Simulation summary

Compound  Symmetry  Method  Result  expt.
IrV2NbO8  C2/m  PET-OMat-S (machine-learned potential)  polycrystalline shear modulus in the Voigt-Reuss-Hill approximation 95.78 GPa; Hill-averaged Young's modulus 249.7 GPa  -
cinnabar-type CdTe  -  bond-order (force field)  polycrystalline shear modulus in the Voigt-Reuss-Hill approximation 13.33 GPa; Hill-averaged Young's modulus 35.54 GPa; relative energy vs. the wurtzite polymorph 225.3 meV atom⁻¹; Poisson's ratio (Voigt–Reuss–Hill average) 0.333; polycrystalline longitudinal sound velocity 2.844 km s⁻¹; shear sound speed (polycrystalline) 1.424 km s⁻¹  CdTe (F-43m): shear modulus = 14.2 GPa, Poisson's ratio = 0.4; CdTe (cubic, F-43m): Young's modulus = 36.52 GPa; CdTe (zincblende, F-43m): longitudinal speed of sound = 3.4 km/s (300 K), transverse speed of sound = 1.7 km/s (300 K)
NbN  I4₁md  DFT (r2SCAN)  polycrystalline shear modulus in the Voigt-Reuss-Hill approximation 244.9 GPa; Hill-averaged Young's modulus 589.4 GPa; elastic tensor component C11 726.5 GPa; elastic tensor component C12 151.2 GPa; elastic tensor component C13 145.9 GPa  NbN (hexagonal epsilon, P63/mmc): Young's modulus = 510 GPa (ceramic, 300 K, ultrasonic measurements); NbN (phase not stated): shear modulus = 156 GPa (isotropic average)
NaCs3BrICl2  P4/mmm  PET-OMat-S (machine-learned potential)  polycrystalline shear modulus in the Voigt-Reuss-Hill approximation 5.50 GPa; Hill-averaged Young's modulus 14.16 GPa; elastic tensor component C11 22.49 GPa; elastic tensor component C12 3.22 GPa; elastic tensor component C13 5.01 GPa; elastic tensor component C33 29.56 GPa  -
InAlSb₂  P4̄m2  DFT-PBE  polycrystalline shear modulus in the Voigt-Reuss-Hill approximation 24.17 GPa; Hill-averaged Young's modulus 61.24 GPa; elastic tensor component C11 80.92 GPa; elastic tensor component C12 18.41 GPa; elastic tensor component C13 32.52 GPa  -
RuRhGa₂  Fm3̄m  PET-OMAD-S (machine-learned potential)  polycrystalline shear modulus in the Voigt-Reuss-Hill approximation 94.11 GPa; Hill-averaged Young's modulus 244.4 GPa; elastic tensor component C11 321.6 GPa; elastic tensor component C12 142.8 GPa; elastic tensor component C44 97.38 GPa; Poisson's ratio (Voigt–Reuss–Hill average) 0.299  -
Sr₂HfRuO₆  P4/mmm  SevenNet-l3i5 (machine-learned potential)  polycrystalline shear modulus in the Voigt-Reuss-Hill approximation 81.90 GPa; Hill-averaged Young's modulus 212.3 GPa; elastic tensor component C11 281.5 GPa; elastic tensor component C12 151.3 GPa; elastic tensor component C13 95.27 GPa; elastic tensor component C33 313.9 GPa  -
In₆P₃As₂Sb  P3m1  MACE-MPA-0+D3(BJ) (machine-learned potential)  polycrystalline shear modulus in the Voigt-Reuss-Hill approximation 21.04 GPa; Hill-averaged Young's modulus 56.57 GPa; elastic tensor component C11 96.46 GPa; elastic tensor component C12 45.94 GPa; elastic tensor component C13 39.86 GPa; elastic tensor component C33 100.1 GPa  -
CaAl2Si2-type BaCd2As2  P-3m1  DFT-PBE  polycrystalline shear modulus in the Voigt-Reuss-Hill approximation 26.34 GPa; Hill-averaged Young's modulus 65.99 GPa; elastic tensor component C11 85.99 GPa; elastic tensor component C12 25.72 GPa; elastic tensor component C13 25.23 GPa  -
MnPd₂Sb  Pm3̄m  PET-OMat-S (machine-learned potential)  polycrystalline shear modulus in the Voigt-Reuss-Hill approximation 20.19 GPa; Hill-averaged Young's modulus 57.17 GPa; maximum phonon frequency at Γ (simulation cell) 210.9 cm⁻¹; relative energy vs. Fm3̄m ordering 53.25 meV atom⁻¹; Poisson's ratio (Voigt–Reuss–Hill average) 0.416  -
La₃NaAu₂O₆  C2/m  MACE-MPA-0 (machine-learned potential)  polycrystalline shear modulus in the Voigt-Reuss-Hill approximation 26.83 GPa; Hill-averaged Young's modulus 72.22 GPa; Poisson's ratio (Voigt–Reuss–Hill average) 0.346; polycrystalline longitudinal sound velocity 4.189 km s⁻¹; shear sound speed (polycrystalline) 2.034 km s⁻¹; ΘD (elastic) 251.4 K  -
ScInN₂  P4/mmm  PBE+D3(BJ)-ATM  polycrystalline shear modulus in the Voigt-Reuss-Hill approximation 118.9 GPa; Hill-averaged Young's modulus 294.6 GPa; elastic tensor component C11 372.0 GPa; elastic tensor component C12 77.49 GPa; elastic tensor component C13 122.3 GPa  -